2H-AgGaO₂ [No. 194], -1.2% biaxial strain in the (0001) plane
functional: PET-MAD-S 1.6+D3(BJ) (machine-learned potential)
lowest Γ-point phonon frequency excluding acoustic modes (imaginary reported as negative): 30.86 cm^-1

CuAsTe₂ [No. 160], at 4 GPa
functional: CHGNet 0.3.0 (machine-learned potential)
average volume per atom: 23 A^3/atom

TiSiO₄ [No. 109]
functional: MACE-MPA-0+D3(BJ) (machine-learned potential)
enthalpy of formation: -3.0 eV atom⁻¹

CaZnPI [R3m]
functional: AM05
average electron effective mass: 0.48 m_0

CdHgZn3Te5 [Cm], +1% uniaxial strain along [001]
functional: DFT-PBEsol
average volume per atom: 30 A^3/atom

YNi4Ge2 [P42/mnm]
functional: DFT-PBE
enthalpy of formation: -0.5 eV atom⁻¹

CdZnSeTe [No. 25], -2% biaxial strain in the (001) plane
functional: DFT (LDA)
unit-cell parameter a: 4.113 Å
cell length b: 4.161 Å
c: 6.156 Å
crystal density: 6.058 g/cm3
average nearest-neighbor distance: 2.511 Å
distance from selenium to the closest atom in its first coordination shell: 2.443 Å

Mo₃Pt [No. 221]
functional: DFT-PBEsol
electronic DOS in a window of about ±0.2 eV centered on the Fermi energy: 0.830 states/eV per atom
Drude plasma energy ħω_p averaged over directions: 7.868 eV
bulk resistivity × MFP, directional mean: 5.505 10⁻¹⁶ Ω m²

BaCaZr₂O₆ [No. 123], started as P4/mmm (form 1)
functional: DFT-PBEsol
average volume per atom: 14 A^3/atom

Nb3C2 [P63/mmc]
functional: DFT (LDA)
calculated band gap: 0.0 eV

YSi2TaO8 [I-4m2]
functional: r2SCAN+D3(BJ)-ATM
lowest Γ-point phonon frequency excluding acoustic modes (imaginary reported as negative): 118.9 cm^-1

3R-WS₂, -0.8% uniaxial strain along [11-20]
functional: PBE+D3(BJ)
lowest Γ-point phonon frequency excluding acoustic modes (imaginary reported as negative): 295.8 cm^-1
mean high-frequency relative permittivity: 11.74
orientationally averaged refractive index in the long-wavelength limit: 3.426
measured: unstrained WS2 (3R, R3m): electronic permittivity 19 (in the basal plane, 298 K, derived from reflectance at 0.83 um); unstrained WS2 (P63/mmc): refractive index 3.75 (at 1550 nm, in the basal plane, spectroscopic ellipsometry)

Sc₂GaN₃ [No. 139], -3.6% uniaxial strain along [001]
functional: PET-OMat-S (machine-learned potential)
lowest Γ-point phonon frequency excluding acoustic modes (imaginary reported as negative): -125.5 cm^-1

VSnPtSe₆ [No. 156], +1.5% uniaxial strain along [11-20], other dimensions held
functional: rev-vdW-DF2
electronic DOS in a window of about ±0.2 eV centered on the Fermi energy: 0.380 states/eV per atom
spin polarisation of the electronic states near the Fermi level: 70.82 %
max. atomic spin moment ms: 1.446 μB
elastic strain energy: 1.628 meV/atom
uniaxial stress (tension positive): 1.565 GPa

HgTiNSb [P3m1], at 6 GPa
functional: DFT-PBE
remark: doubtful
electronic DOS in a window of about ±0.2 eV centered on the Fermi energy: 0.131 states/eV per atom

Sc₄AlN₅ [No. 71], +4.5% biaxial strain in the (001) plane, other dimensions held
functional: HSE03
calculated band gap: 1.1 eV

LaPtSb [No. 187]
functional: DFT-PBE
electronic DOS in a window of about ±0.2 eV centered on the Fermi energy: 0.437 states/eV per atom
mean Fermi velocity ⟨vF⟩: 3.628 10⁵ m/s
G_Hill: 26.47 GPa
polycrystalline Young's modulus (Hill): 72.03 GPa
stiffness matrix element C11: 157.2 GPa
stiffness matrix element C12: 125.0 GPa

Cd2Ta2O7 [Fd-3m]
functional: DFT-PBEsol
unit-cell parameter a: 10.39 Å
crystal density: 8.266 g/cm3
average nearest-neighbor distance: 2.046 Å
distance from oxygen to the closest atom in its first coordination shell: 1.969 Å
longest O bond length in the first coordination shell: 2.250 Å
measured: a = 10.376 Å (cubic, romeite type)

BaSrTi₂O₆ [No. 123], -1.5% uniaxial strain along [001]
functional: PET-OMAD-S (machine-learned potential)
elastic strain energy: 2.361 meV/atom
uniaxial stress (tension positive): -4.218 GPa

HfPtSe₄ [No. 10], +0.5% biaxial strain in the (100) plane
functional: r2SCAN+D3(BJ)
average volume per atom: 24 A^3/atom

Ba2ScTaO6 [P4/mmm], +1% biaxial strain in the (110) plane
functional: DFT-PBE
lattice strain perpendicular to the (110) planes: -0.585 %

CsH2SbO4 [P21]
functional: HSE06@PBE
calculated band gap: 4.5 eV

ScBN₂ [No. 187], on the lattice of AlBN2
functional: DFT (LDA)
electronic DOS in a window of about ±0.2 eV centered on the Fermi energy: 0.383 states/eV per atom

wurtzite SiGe [P63mc], +1% uniaxial strain along [1-100]
functional: DFT-PBE
unit-cell parameter a: 3.971 Å
c: 6.502 Å
crystal density: 3.790 g/cm3
average nearest-neighbor distance: 2.423 Å
distance from silicon to the closest atom in its first coordination shell: 2.423 Å
longest Si bond length in the first coordination shell: 2.438 Å

TiMoN₂ [No. 187], +2.4% uniaxial strain along [1-100]
functional: DFT-PBE
unit-cell parameter a: 2.941 Å
c: 5.380 Å
crystal density: 7.193 g/cm3
average nearest-neighbor distance: 2.143 Å
distance from nitrogen to the closest atom in its first coordination shell: 2.137 Å
longest N bond length in the first coordination shell: 2.172 Å

wurtzite LiCl
functional: PBE+D3
calculated band gap: 5.9 eV
measured: LiCl (Fm-3m): band gap 9.33 eV

Zn₇S₆Se [No. 44], -1.5% biaxial strain in the (001) plane
functional: DFT-r2SCAN
reciprocal of the direction-averaged inverse hole effective mass: 0.448 m_0
elastic strain energy: 2.802 meV/atom
mean biaxial stress (tension positive): -1.419 GPa

hexagonal-diamond Ge, at 4.5 GPa
functional: DFT-PBEsol
remark: without LO-TO splitting
highest Γ-point phonon frequency: 308 cm^-1
measured: Ge (4-layer polytype, P63/mmc) at ambient pressure: highest zone-centre phonon 299 cm⁻¹ (powder, Raman)

WNbS₂Te₂ [No. 156]
functional: rVV10
electronic density of states at the Fermi level N(EF): 0.854 states/eV per atom

GaS, sheet, -1.2% biaxial strain in its plane
functional: RPBE
lowest Γ-point phonon frequency excluding acoustic modes (imaginary reported as negative): 68.53 cm^-1

InGa₂N₃ [No. 186], -0.5% biaxial strain in the (0001) plane
functional: GFN1-xTB (tight binding)
average volume per atom: 14 A^3/atom

InGaAlP3 [Cm], -4.5% uniaxial strain along [010], other dimensions held
functional: DFT-PBE
lowest Γ-point phonon frequency excluding acoustic modes (imaginary reported as negative): 77.21 cm^-1
mean high-frequency relative permittivity: 9.714
orientationally averaged refractive index in the long-wavelength limit: 3.117